Calculations on YInGa$_4$Al$_2$N$_8$ in Pm, No. 6 (-1.2% [100] uniaxial strain) with GGA-PBEsol yield a lattice constant a of 5.632 Å, a lattice constant b of 3.278 Å, a lattice constant c of 10.66 Å, a density of 5.474 g/cm³, a mean distance to the nearest neighbour of 1.941 Å and a shortest distance from Y to its first shell of neighbours of 2.118 Å.
With r²SCAN, we obtain for double perovskite Cs$_2$AgInBr$_6$ in Fm$\bar{3}$m, No. 225 a lattice constant a of 11.07 Å, a density of 4.743 g/cm³ and a mean distance to the nearest neighbour of 2.957 Å. Experimentally, it has a = 11 Å (cubic double perovskite, powder, XRD).
Calculations on LiMg$_{14}$BiO$_{16}$ in P4/mmm, No. 123 ((001) biaxial strain, ε = -1%) with GGA-PBEsol yield a lattice constant a of 8.497 Å, a lattice constant c of 4.345 Å, a density of 4.299 g/cm³, a mean distance to the nearest neighbour of 2.038 Å, a shortest distance from Li to its first shell of neighbours of 2.170 Å and a longest distance from Li to its first shell of neighbours of 2.172 Å.
With GGA-PBEsol, we obtain for Mg2Cd4Se3Te3 in P3m1 a lattice constant a of 4.429 Å, a lattice constant c of 21.66 Å, a density of 5.046 g/cm³ and a mean distance to the nearest neighbour of 2.674 Å.
With LDA, we obtain for Mo$_2$TaNbO$_8$ in Cmm2, No. 35 ((001) biaxial strain, ε = -1.5%) a lattice constant a of 6.771 Å, a lattice constant b of 6.784 Å, a lattice constant c of 5.760 Å, a density of 7.453 g/cm³, a mean distance to the nearest neighbour of 1.962 Å and a shortest distance from O to its first shell of neighbours of 1.909 Å.
Calculations on TaWMo$_2$P$_4$ in Amm2, No. 38 with r²SCAN yield a lattice constant a of 3.253 Å, a lattice constant b of 6.438 Å, a lattice constant c of 11.29 Å, a density of 9.559 g/cm³, a mean distance to the nearest neighbour of 2.463 Å and a shortest distance from P to its first shell of neighbours of 2.458 Å.
Calculations on TaNb5C2N4 in C2/m (-0.8% biaxial strain in the (010) plane) with r²SCAN yield a lattice constant a of 16.24 Å, a lattice constant b of 3.144 Å, a lattice constant c of 5.393 Å, a density of 9.277 g/cm³, a mean distance to the nearest neighbour of 2.176 Å and a shortest distance from C to its first shell of neighbours of 2.150 Å.
With PBE+U, we obtain for BiMnPtO$_5$ in P$\bar{1}$, No. 2 a lattice constant a of 5.438 Å, a lattice constant b of 6.804 Å and a lattice constant c of 7.147 Å.
Calculations on Y3Ni3Ga8 in Cm with GGA-PBE yield a lattice constant a of 15.55 Å, a lattice constant b of 4.152 Å, a lattice constant c of 9.579 Å and a β of the conventional cell of 127.2 °.
Calculations on InSb in Pmmn (-3% uniaxial strain along [010]) with GGA-PBE yield a lattice constant a of 5.844 Å, a lattice constant b of 5.962 Å, a lattice constant c of 3.258 Å, a density of 6.921 g/cm³, a mean distance to the nearest neighbour of 3.047 Å and a shortest distance from Sb to its first shell of neighbours of 3.047 Å. Measurements on unstrained InSb (F-43m) find a density of 5.77 g/cm³ (300 K).
Calculations on ScAu$_2$ in P6/mmm, No. 191 (under 3 GPa) with GGA-PBEsol yield a lattice constant a of 4.584 Å, a lattice constant c of 2.963 Å, a density of 13.52 g/cm³, a mean distance to the nearest neighbour of 2.752 Å and a mean distance from the Sc site to its 14 nearest neighbours of 3.023 Å.
With GGA-PBEsol, we obtain for Cr$_3$GaB$_4$ in Pmmm, No. 47 a lattice constant a of 2.914 Å, a lattice constant b of 2.928 Å, a lattice constant c of 8.056 Å, a density of 6.496 g/cm³ and a mean distance to the nearest neighbour of 1.950 Å.
With GGA-PBEsol, we obtain for Nb4VN5 in P-6m2 (-2% biaxial strain in the (0001) plane) a lattice constant a of 2.841 Å, a lattice constant c of 14.16 Å, a density of 8.265 g/cm³, a mean distance to the nearest neighbour of 2.156 Å, a shortest distance from Nb to its first shell of neighbours of 2.185 Å and a longest distance from Nb to its first shell of neighbours of 2.190 Å.
With GGA-PBEsol, we obtain for a 2D form of BiSbSeTe$_2$ a lattice constant a of 4.209 Å, a mean distance to the nearest neighbour of 2.963 Å and a height between the outermost atoms of 7.311 Å.
Calculations on HfSnSe$_2$Te$_2$ in Pm, No. 6 ((100) biaxial strain, ε = -2.4%) with r2SCAN+D3(BJ) yield a lattice constant a of 6.724 Å, a lattice constant b of 3.739 Å, a lattice constant c of 6.817 Å, a density of 6.883 g/cm³, a mean distance to the nearest neighbour of 2.715 Å and a shortest distance from Te to its first shell of neighbours of 2.870 Å.
With GGA-PBEsol, we obtain for MnFe2Ni3 in C2/m (-1.5% biaxial strain in the (100) plane) a lattice constant a of 10.63 Å, a lattice constant b of 3.445 Å, a lattice constant c of 7.764 Å, a density of 8.915 g/cm³, a mean distance to the nearest neighbour of 2.438 Å and a shortest distance from Fe to its first shell of neighbours of 2.422 Å.